Simulation summary

Cd2 Ga1 In1 O5 (P6₃/mmc, hexagonal) / HSE06@PBE / computed direct gap Eg,dir 1.636 eV
Al4Ga4P5As3 (Cm) / PBE+D4 / computed direct gap Eg,dir 1.309 eV
S5 Se3 Sn4 (Cm, monoclinic), -3.6% uniaxial strain along [010], other dimensions held / HSE06@PBE / computed direct gap Eg,dir 0.943 eV [lab value: unstrained SnS1.25Se0.75 (alloy, P-3m1): optical gap 1.71 eV (300 K, piezoreflectance)]
InGa2Al2P5 (Imm2), -3.6% biaxial strain in the (010) plane / DFT-HSE06 / computed direct gap Eg,dir 1.528 eV
K3 S3 Sb1 (R3c, rhombohedral) / HSE06@PBE / computed direct gap Eg,dir 3.496 eV
ZrSnS3Se (P3m1), at 1.5 GPa / GLLB-SC / computed direct gap Eg,dir 2.053 eV
cubic Li₂S, +1% biaxial strain in the (001) plane / HSE06@PBE / computed direct gap Eg,dir 5.288 eV
smithsonite (ZnCO₃) (R3̄c, rhombohedral), +1.5% biaxial strain in the (0001) plane / DFT-PBEsol / computed direct gap Eg,dir 4.530 eV
c-ZrO₂ / GW (G₀W₀@PBE) / computed direct gap Eg,dir 5.269 eV [lab value: ZrO2 (monoclinic, P21/c): smallest direct gap 5.3 eV (electron energy loss spectroscopy)]
Pb2SnTiO6 (Pmm2) / DFT-PBEsol / computed direct gap Eg,dir 2.143 eV
B1 InN / DFT-HSE06 / computed direct gap Eg,dir 1.828 eV [lab value: InN (wurtzite, P63mc): band gap 0.69 eV (0 K)]
brookite TiO₂ / DFT-HSE06 / computed direct gap Eg,dir 3.836 eV [lab value: band gap 3.0 eV (brookite)]
Bi2 Ca1 Mg2 (P3̄m1, trigonal), on the lattice of CaMg2Sb2 / PBE0@PBE / computed direct gap Eg,dir 1.873 eV
Ge5 Si3 (P3m1, trigonal), +1.5% biaxial strain in the (0001) plane / DFT (LDA) / computed direct gap Eg,dir 0.163 eV
F6 Lu1 Sc1 (P2/m, monoclinic) / DFT-PBEsol (remark: doubtful) / computed direct gap Eg,dir 4.934 eV
Hf1 S3 Se1 Zr1 (P3m1, trigonal), +2.4% biaxial strain in the (0001) plane / GW (G₀W₀@PBE) / computed direct gap Eg,dir 2.087 eV
Hg1 O3 Si1 (C2/m, monoclinic) / DFT-HSE06 / computed direct gap Eg,dir 1.824 eV
Al2 Ba1 O6 Sn1 (R32, rhombohedral) / rSCAN / computed direct gap Eg,dir 0.786 eV
wurtzite MgO (P6₃mc, hexagonal) / WC / computed direct gap Eg,dir 3.378 eV [lab value: MgO (Fm-3m): band gap 7.8 eV]
Mo2 S3 Se1 (Pmm2, orthorhombic) / GFN1-xTB (tight binding) (remark: doubtful: it relaxed to a cell whose proportions differ from the given one's by over 8%) / computed direct gap Eg,dir 0.894 eV
Hf1 O4 Si1 (Cmmm, orthorhombic), -1.2% biaxial strain in the (001) plane / GW (G₀W₀@PBE) / computed direct gap Eg,dir 3.797 eV
wurtzite ZnO / GW (G₀W₀@PBE) / computed direct gap Eg,dir 2.044 eV [lab value: band gap 3.35 eV (300 K)]
ZrSi2N4 (I-42d) / HSE06@PBE / computed direct gap Eg,dir 4.602 eV
Ga3 N4 Y1 (Pm, monoclinic), on the lattice of InGa3N4 / GW (G₀W₀@PBE) / computed direct gap Eg,dir 2.579 eV